DFT results

| formula | symmetry | case | functional | remark | result | measured |
|---|---|---|---|---|---|---|
| orthorhombic Ge2HfO8Zr | Pmm2 | - | PBEsol | - | calculated band gap 1.16 eV | - |
| MoTe2 | - | nanosheet, uniaxially strained in-plane by +0.8%, normal to a shortest lattice vector | CHGNet 0.3.0+D3(BJ) (machine-learned potential) | - | energy relative to the unstrained structure 0.390 meV per atom; in-plane uniaxial stress (+ tensile, − compressive) 0.466 N/m | - |
| hexagonal CdSnTe2 | P-6m2 | at 4 GPa | rev-vdW-DF2 | - | volume 32.3 Å^3/atom | - |
| orthorhombic ordered Hf0.25Ti0.75Si2 | Amm2 | -2% equibiaxial strain in (100) | LDA | - | calculated band gap 0.00 eV | - |
| tetragonal Ag2GaInSe4 | I-4 | - | PET-MAD-S 1.6+D3(BJ) (machine-learned potential) | - | VRH shear modulus G 13.21 GPa; Hill Young's modulus EH 36.60 GPa; C11 66.22 GPa; C12 49.03 GPa; C13 47.12 GPa; C33 60.40 GPa | - |
| trigonal SnTe4Ti | P3m1 | - | PBE+D3(BJ) | - | calculated band gap 0.00 eV | - |
| zinc-blende SZn | - | -2% equibiaxial strain in (001) | LDA | - | lowest Γ-point phonon frequency excluding acoustic modes (imaginary reported as negative) 296.5 cm^-1; one-third of the trace of the high-frequency dielectric tensor 6.132; long-wavelength refractive index n∞ averaged over polarisation directions 2.476; refractive index difference ne − no 0.038 | unstrained SZn (F-43m): refractive index 2.364 (at 600 nm, minimum deviation in a prism); unstrained SZn (cubic, F-43m): electronic permittivity 5.13; unstrained SZn (wurtzite, P63mc): size of the birefringence 0.004 (single crystal, at 1400 nm) |
| HfTiO4 | P21 | +0.5% uniaxial strain along [100] | PBEsol | doubtful | mh* (harmonic average over directions) 2.631 m0 | - |
| rock-salt InTe | - | at 4 GPa | PBE+D3 | - | volume 28.3 Å^3/atom | InTe (Fm-3m) at ambient pressure: volume 29.22 Å³/atom (diffraction) |
| monoclinic Ge2Si6VW3 | Cm | -2% equibiaxial strain in (100) | PET-OMat-S (machine-learned potential) | - | volume 13.5 Å^3/atom | - |
| rhombohedral C4GePb2Si3 | R3m | fixed Sn2Si3C4Ge cell | LDA | - | near-Fermi-level density of states (DOS, window half-width ≈ 0.2 eV) 0.200 states/eV per atom | - |
| tetragonal Ba2CaO12SrTi4 | I4/mmm | -1% equibiaxial strain in (110) | r2SCAN+rVV10 | - | energy relative to the unstrained structure 2.870 meV per atom; mean in-plane stress σ∥ (positive = tensile) -3.869 GPa | - |
| rhombohedral N2VW | R-3m | fixed ZrWN2 cell | r2SCAN | - | near-Fermi-level density of states (DOS, window half-width ≈ 0.2 eV) 0.536 states/eV per atom; mean Fermi speed 3.687 10⁵ m/s; spin polarization near EF 29.36 %; largest atomic spin magnetic moment 2.069 μB | - |
| monoclinic GeIrNi3Si3 | Pm | - | PET-OMat-S (machine-learned potential) | - | VRH shear modulus G 69.36 GPa; Hill Young's modulus EH 182.6 GPa; Poisson's ratio (Hill) 0.316; vL (polycrystal) 5.591 km/s; speed of sound (shear waves, polycrystal) 2.899 km/s; θD from the mean sound velocity 408.7 K | - |
| ilmenite CdO3Sn | R-3 | +1.5% equibiaxial strain in (11-20) | PBEsol | - | lattice parameter c 15.22 angstrom; D_calc 6.984 g/cc; average nearest-neighbour interatomic distance 2.099 angstrom; minimum distance from Cd to its nearest neighbors 2.231 angstrom; longest Cd bond length in the first coordination shell 2.504 angstrom; strain perpendicular to the (11-20) plane -1.354 % | unstrained CdO3Sn (R-3): a = 5.453, c = 14.96 Å; unstrained CdO3Sn (perovskite type, Pnma): density 7.615 g/cm³ (X-ray cell volume) |
| TaSn2S6 | P-3m1 | - | r2SCAN | doubtful: it includes the strain energy of another functional's geometry | E_f -0.68 eV/atom | - |
| trigonal Li2N2Th | P-3 | at 6 GPa | PET-OMat-S (machine-learned potential) | - | volume 12.5 Å^3/atom | Li2N2Th (P-3) at ambient pressure: volume 13.11 Å³/atom (diffraction) |
| PbSi2 | P3m1 | - | r2SCAN | - | volume 25.8 Å^3/atom | - |
| S8Sn3Zr | - | nanosheet, under an in-plane biaxial strain of +1.2% | LDA | - | conduction-band effective mass 0.38 m0 | - |
| orthorhombic HfMgZn4 | Pmma | +1.5% equibiaxial strain in (001) | PBE | - | longest Hf bond length in the first coordination shell 3.217 angstrom; strain perpendicular to the (001) plane -0.998 % | - |
| hexagonal MoSe4Ti | P-6m2 | +2% [0001] uniaxial strain | r2SCAN+rVV10 | - | calculated band gap 0.00 eV | - |
| monoclinic Co2CuGaO4 | C2/m | +2.4% equibiaxial strain in (100) | PET-MAD-S 1.6 (machine-learned potential) | - | energy relative to the unstrained structure 12.53 meV per atom; mean in-plane stress σ∥ (positive = tensile) 7.824 GPa | - |
| tetragonal Fe2HfSbSn | I4mm | - | PBE | not the ground state | D_calc 9.172 g/cc; average nearest-neighbour interatomic distance 2.688 angstrom; length of lattice vector a 3.519 angstrom; lattice parameter c 15.52 angstrom; avg. NN distance at the Sn site (9 neighbors) 3.003 angstrom | - |
| MnPTe3 | - | sheet, +3% biaxial strain in its plane | LDA | - | near-Fermi-level density of states (DOS, window half-width ≈ 0.2 eV) 0.920 states/eV per atom; spin polarization near EF -51.06 %; largest atomic spin magnetic moment 1.652 μB; average in-plane stress (tensile positive) 2.298 N/m | - |
| CoAl | Cm | - | LDA | - | near-Fermi-level density of states (DOS, window half-width ≈ 0.2 eV) 0.834 states/eV per atom; largest atomic spin magnetic moment 0.020 μB | - |
| cubic Nd2O7V2 | Fd-3m | (001) plane strained biaxially by +3%, remaining dimensions unchanged | PBEsol | - | calculated band gap 0.00 eV | - |
| tetragonal Ba2O6PbZr | P4/mmm | -0.5% equibiaxial strain in (110) | HSE06@PBE | - | calculated lowest direct bandgap 3.158 eV | - |
| RuRhCo2 | P4/mmm | - | PBE | - | near-Fermi-level density of states (DOS, window half-width ≈ 0.2 eV) 1.408 states/eV per atom; mean Fermi speed 3.472 10⁵ m/s; spin polarization near EF -9.78 %; largest atomic spin magnetic moment 1.044 μB | - |
| hexagonal Fe6ScSn6 | P6/mmm | - | SevenNet-0 (machine-learned potential) | - | volume 17.2 Å^3/atom | - |
| tetragonal Lu2O4Zn | I4/mmm | fixed ZnLa2O4 cell | PBEsol | doubtful: the gap is so narrow that the bands may be inverted | conduction-band effective mass 0.28 m0 | - |
| WC-type MoP | - | +2.4% [11-20] uniaxial strain | PBE | - | lattice parameter c 3.178 angstrom; D_calc 7.164 g/cc; average nearest-neighbour interatomic distance 2.458 angstrom; minimum distance from P to its nearest neighbors 2.458 angstrom; longest P bond length in the first coordination shell 2.473 angstrom; mean transverse normal strain -0.582 % | unstrained MoP (WC type, P-6m2): a = 3.23, c = 3.2 Å; unstrained MoP (hexagonal, P-6m2): density 7.34 g/cm³ (298 K) |
| wurtzite BrLi | - | - | PBE0@PBE | - | calculated lowest direct bandgap 6.881 eV | BrLi (NaCl structure, Fm-3m): band gap 7.6 eV |